Calculations on wurtzite BP (P63mc) with HSE06 yield a calculated minimum direct energy gap of 3.636 eV and a harmonic average of the effective mass of holes over crystal directions of 0.339 m₀. In experiments on BP (F-43m), the smallest direct gap is 4.25 eV (film, photo- and electroreflectance). With MGGAC, we obtain for C10H6Cl2N2S2 (P-1) (at 1 GPa) a calculated minimum direct energy gap of 2.999 eV. With HSE06, we obtain for Cu2ZnSnS4 (I-4) a calculated minimum direct energy gap of 1.485 eV. Calculations on COTe (R3m) (external pressure of 1 GPa) with r2SCAN yield a calculated minimum direct energy gap of 3.205 eV. With optPBE-vdW, we obtain for Cd7STe6 (R3m) (-0.5% biaxial strain in the (0001) plane) a calculated minimum direct energy gap of 0.313 eV. Calculations on C10H10F6IN2P (C2/m) ((100) in-plane biaxial strain of -0.5%) with CAM-B3LYP yield a calculated minimum direct energy gap of 7.789 eV. Calculations on β-CuCNS (R3m) (-3% biaxial strain in the (10-10) plane, other dimensions held) with LMBJ yield a calculated minimum direct energy gap of 3.278 eV. When CuCNS (rhombohedral beta-CuCNS, R3m) is measured, the smallest direct gap is 3.84 eV (film, UV-vis absorption). With GW (G0W0 from r2SCAN), we obtain for Li3VO4 (lithium orthovanadate) (I-43m) a calculated minimum direct energy gap of 4.707 eV. In experiments on Li3VO4 (Pmn21), the optical gap is 3.87 eV (single crystal, UV-visible transmission edge). Calculations on layered perovskite calcium pyroniobate (P21) with HSE06 yield a calculated minimum direct energy gap of 4.603 eV. Calculations on GaSrSiH (P3m1) ((10-10) in-plane biaxial strain of -1.2%) with rev-vdW-DF2 yield a calculated minimum direct energy gap of 1.101 eV. Calculations on C11H6ClO3P (P-1) (external pressure of 4.5 GPa) with PBE0 yield a calculated minimum direct energy gap of 3.841 eV. With mBJ+SOC, we obtain for AlIrTiBe (F-43m) a calculated minimum direct energy gap of 1.074 eV. Calculations on vacancy-ordered double perovskite rubidium hexachloroplatinate with evGW0@r2SCAN yield a calculated minimum direct energy gap of 4.814 eV. With HSE06, we obtain for Al7PAs2Sb4 (R3m) (external pressure of 6 GPa) a calculated minimum direct energy gap of 1.241 eV and a harmonic average of the effective mass of holes over crystal directions of 0.304 m₀. With HSE06@PBE, we obtain for a sheet of BiSbS3 a calculated minimum direct energy gap of 1.777 eV. With HSE06, we obtain for double perovskite UMgBa2O6 ((111) in-plane biaxial strain of +1%) a calculated minimum direct energy gap of 3.937 eV. Calculations on IrCoV2Si2 (P-4m2) with HSE06 yield a calculated minimum direct energy gap of 1.365 eV. With ωB97X, we obtain for Zn2AgCu3Si2Te8 (C2) ((010) in-plane biaxial strain of -0.5%) a calculated minimum direct energy gap of 5.182 eV and a median of the energy distribution of optical transitions of 9.104 eV. Calculations on Al2Ca2Te5 (P-3m1) ((0001) in-plane biaxial strain of -1.6%) with HSE06+D3 yield a calculated minimum direct energy gap of 1.194 eV, an elastic strain energy of 4.032 meV atom⁻¹ and a mean in-plane stress (negative in compression) of -1.232 GPa. With HSE06, we obtain for SnSeO (P31) (+1% (0001) biaxial strain, out-of-plane dimension fixed) a calculated minimum direct energy gap of 2.335 eV. With SCAN+rVV10, we obtain for RuTeSe (P2/m) (remark: doubtful: the gap is so narrow that the bands may be crossed or inverted) a calculated minimum direct energy gap of 0.524 eV. Calculations on C10H4Br2N4S4 (P21/c) (external pressure of 2 GPa) with HISS yield a calculated minimum direct energy gap of 2.001 eV and a harmonic average of the effective mass of holes over crystal directions of 1.004 m₀. Calculations on B-type scandium oxide (external pressure of 6 GPa) with SG4 yield a calculated minimum direct energy gap of 3.821 eV. Measurements on Sc2O3 (Ia-3) at ambient pressure find a band gap of 5.7 eV. With LDA, we obtain for MgZn4STe4 (I-4m2) (+3% uniaxial strain along [110]) a calculated minimum direct energy gap of 1.159 eV. Calculations on MgMoN2 (P63/mmc) with HSE06 yield a calculated minimum direct energy gap of 2.457 eV and a harmonic average of the effective mass of holes over crystal directions of 0.410 m₀. With HSE06, we obtain for InGa6P6Sb (R3m) a calculated minimum direct energy gap of 0.568 eV. Calculations on YBiO2Se (Cmcm) (-1.2% biaxial strain in the (100) plane) with HSE06 yield a calculated minimum direct energy gap of 2.902 eV, a harmonic average of the effective mass of holes over crystal directions of 0.566 m₀, an elastic strain energy of 2.894 meV atom⁻¹ and a mean in-plane stress (negative in compression) of -2.193 GPa. Calculations on chalcopyrite copper aluminum diselenide with HSE06 yield a calculated minimum direct energy gap of 2.300 eV. In the lab, CuAlSe2 (I-42d) shows a band gap of 2.7 eV (chalcopyrite, 298 K). With HSE06, we obtain for Sc2Se3 (scandium(III) selenide) (Fddd) (uniaxially strained by -1.5% along [001]) a calculated minimum direct energy gap of 1.384 eV. In the lab, unstrained Sc2Se3 (Fddd) shows a band gap of 2.13 eV. Calculations on BaSrAl4S8 (C222) (+2% biaxial strain in the (100) plane, other dimensions held) with HSE06 yield a calculated minimum direct energy gap of 4.887 eV, an elastic strain energy of 4.393 meV atom⁻¹ and a mean in-plane stress (negative in compression) of 1.362 GPa. Calculations on bcc argon (external pressure of 6 GPa) with HISS yield a calculated minimum direct energy gap of 11.97 eV. As measured, Ar (Fm-3m) at ambient pressure has a band gap of 14.15 eV. With optB86b-vdW, we obtain for ZrS3 (zirconium trisulfide) (Cmcm) (external pressure of 3 GPa) a calculated minimum direct energy gap of 0.781 eV. In the lab, ZrS3 (ZrSe3 type, P21/m) at ambient pressure shows a smallest direct gap of 2.57 eV (single crystal, E perpendicular to b, optical absorption).